| Crystal | Symmetry | Case | Functional | Remark | Result | experiment |
|---|---|---|---|---|---|---|
| ordered GaP0.2As0.8 | I-4m2 | - | GFN1-xTB (tight binding) | - | lowest optical phonon at the zone centre (negative if imaginary) 51.50 cm⁻¹ | - |
| ScTi3N4 | Pm-3m | - | PBE | - | density 5.070 g/cm³; mean distance to the nearest neighbour 2.155 Å; lattice constant a 4.311 Å; mean distance from the Ti site to its 6 nearest neighbours 2.155 Å | - |
| MgNb2O6 | P21212 | - | PBEsol | - | energy of formation -2.82 eV per atom | MgNb2O6 (Pbcn): formation enthalpy -2576 kJ/mol (powder, DSC heat of reaction of MgO with Nb2O5) |
| NaMgF3 | Cmcm | relaxed from Cmcm | PET-MAD-S 1.6 (machine-learned potential) | - | volume 10.9 Å³ per atom | NaMgF3 (Pnma): volume 11.15 Å³/atom (4 K, diffraction) |
| MoSe2 | - | freestanding sheet, under an in-plane biaxial strain of +2.25% | WC | - | calculated smallest direct gap 1.231 eV | - |
| rock salt TiN | Fm-3m | +3% isotropic strain within the (001) plane | r2SCAN | without LO-TO splitting | top optical phonon 546 cm⁻¹ | - |
| Bi2Sb2S3Te3 | R3m | +3% isotropic strain within the (001) plane | PBE+D3(BJ) | - | strain normal to the (001) plane -3.425 % | - |
| Nb2AlNi | Pmm2 | pressurized to 8 GPa | PBE+rVV10L | - | density of states at the Fermi level 0.947 states/eV per atom; mean Fermi velocity 2.608 10⁵ m/s | - |
| AgIn2 | I4/mmm | starting from orthorhombic Fmmm | PET-OMat-S (machine-learned potential) | - | energy relative to the I4/mmm structure 0.00 meV/atom | - |
| AgNaO | P4/mmm | at 2.5 GPa | PBE | - | volume 15.5 Å³ per atom | AgNaO (I-4m2) at ambient pressure: volume 17.37 Å³/atom (diffraction) |
| Pb2ZrGeN4 | Cm | - | HSE06@PBE | - | calculated band gap 2.52 eV | - |
| CaCu5-type LaCu5 | - | - | LAK | - | density of states within about 0.2 eV of the Fermi level 0.638 states/eV per atom | - |
| ScZnAlO4 | R3m | - | PBEsol | - | mean electron mass 0.40 electron masses | - |
| NaTlTe2 | I-4m2 | - | r2SCAN+rVV10 | doubtful: it includes the strain energy of another functional's geometry | energy of formation -0.37 eV per atom | - |
| TiTaNbRu3 | Pmm2 | pressurized to 2 GPa | PBEsol | - | calculated band gap 0.00 eV | - |
| ordered W0.5Mo0.5N | P-6m2 | - | PBE | - | energy of formation -0.23 eV per atom | - |